Simulation summary

Q: What does r2SCAN give for ordered AlP0.6Sb0.4 in R3m?
A: The volume per atom is 23.9 Å³/atom.

Q: What does r2SCAN give for Ti4GaIn in P-6m2?
A: The volume per atom is 17.2 Å³/atom.

Q: What does PBEsol give for Sr2ZnAl6 in C2/m?
A: The volume per atom is 21.1 Å³/atom.

Q: What does r2SCAN give for TiPd7 in Fm-3m?
A: The volume per atom is 14.9 Å³/atom.

Q: What does HSE06 give for L12 Ni3Ge (under biaxial strain of -3% in the (111) plane)?
A: The volume per atom is 10.6 Å³/atom.

Q: What does PBEsol give for Mo4SnPN2 in P-6m2?
A: The volume per atom is 13.7 Å³/atom.

Q: What does PBEsol give for Cu3InSb2 in I4/mmm?
A: The volume per atom is 19.0 Å³/atom.

Task: estimate the r2SCAN result for WNi6Zn in P4/mmm (under biaxial strain of +1% in the (001) plane).
Answer: volume per atom 11.4 Å³/atom

Task: estimate the rev-vdW-DF2 result for WTiSiGe3 in C2.
Answer: volume per atom 15.3 Å³/atom

Q: What does PBEsol give for Hg4CdS5 in I-4m2?
A: The volume per atom is 25.4 Å³/atom.

Q: What does revTPSS give for Zr3SnO8 in P-43m?
A: The volume per atom is 11.3 Å³/atom.

Q: What does HSE06 give for Ta4N2PAs in P-6m2?
A: The volume per atom is 13.5 Å³/atom.

Task: estimate the PBEsol result for Ba3VSe5 in I4/mcm.
Answer: volume per atom 28.9 Å³/atom

Q: What does PET-OMAD-S (machine-learned potential) give for ordered InP0.75Sb0.25 in Pmm2?
A: The volume per atom is 27.4 Å³/atom.

In experiments on ZrN (Fm-3m), the volume is 11.99 Å³/atom (diffraction).
Task: estimate the LAK result for rock-salt ZrN in Fm-3m.
Answer: volume per atom 12.4 Å³/atom

Task: estimate the PBEsol result for KZrSbO5 in C2/c.
Answer: volume per atom 15.7 Å³/atom

Task: estimate the r2SCAN result for CdZn3SeTe3 in Amm2.
Answer: volume per atom 28.6 Å³/atom

Task: estimate the r2SCAN result for Zr2VFe3 in R-3m (at 4 GPa) (remark: doubtful).
Answer: volume per atom 14.9 Å³/atom

Task: estimate the r2SCAN result for Sr4CoAu in P4/mmm.
Answer: volume per atom 37.7 Å³/atom

Q: What does mBEEF give for ordered Mg0.125Cd0.875S0.125Se0.875 in P3m1 (under biaxial strain of -1.5% in the (0001) plane)?
A: The volume per atom is 28.0 Å³/atom.

Q: What does HSEsol+SOC give for AuInS4 in C2/m?
A: The volume per atom is 20.3 Å³/atom.

Task: estimate the r2SCAN result for TiMoCN in P-3m1.
Answer: volume per atom 10.1 Å³/atom

Task: estimate the rev-vdW-DF2 result for Janus SnSSe in P3m1 (+1% axial strain in the [11-20] direction).
Answer: volume per atom 24.8 Å³/atom

Q: What does r2SCAN give for SrCa2LiN in P4/mmm?
A: The volume per atom is 26.7 Å³/atom.